Simulation summary

* Cu3AgCd2Si2S4Te4 (No. 5): HSE12s calculated band gap 1.1 eV
* cadmium cyanamide (No. 166), biaxially strained by -2.4% in the (0001) plane, cell otherwise fixed: DFT-HSE06 calculated band gap 3.7 eV
* Si2CN4 (No. 41): OFR2 calculated band gap 4.5 eV
* MgPd4O8 (R-3m): DFT-HSE06 calculated band gap 0.0 eV
* ordered Hf0.25Zr0.75O2 (No. 1), (001) biaxial strain, ε = +0.75%: DFT-PBEsol calculated band gap 3.8 eV
* scheelite-type PbWO4 (I41/a), +1% uniaxial strain along [001]: DFT-r2SCAN calculated band gap 3.6 eV; vs measured: unstrained PbWO4 (I41/a): optical gap = 4.2 eV (room-temperature reflectance maximum)
* silver hexachlororhenate (No. 225): WC (remark: doubtful: the gap is so narrow that the bands may be crossed or inverted) calculated band gap 0.0 eV
* Y4AsSb2Se (No. 65): HISS calculated band gap 0.0 eV
* C12H10Cl2HgN2O4 (No. 2), under 1 GPa pressure: HSE06+D3(BJ) calculated band gap 3.2 eV
* Ta4Fe5Ge (No. 123), keeping the V4Fe5Ge lattice: TPSS calculated band gap 0.0 eV
* Na2TlNbO4 (No. 121), biaxially strained by +2% in the (110) plane, cell otherwise fixed: DD-RSH-CAM calculated band gap 5.8 eV
* scheelite-type SrMoO4 (I41/a), at 4 GPa: DFT (LDA) calculated band gap 3.8 eV
* LiCaLuF6 (P3), -0.8% uniaxial strain along [1-100]: DFT-r2SCAN calculated band gap 8.6 eV
* C20H8S2 (No. 14): r²SCAN+D3(BJ)-ATM calculated band gap 2.1 eV
* HfZr2S5Te (No. 1): DFT (LDA) calculated band gap 0.6 eV
* V3N (No. 187): DFT-HSE06 calculated band gap 0.0 eV; vs measured: V3N (phase not stated): band gap = 0 eV (metallic, no gap)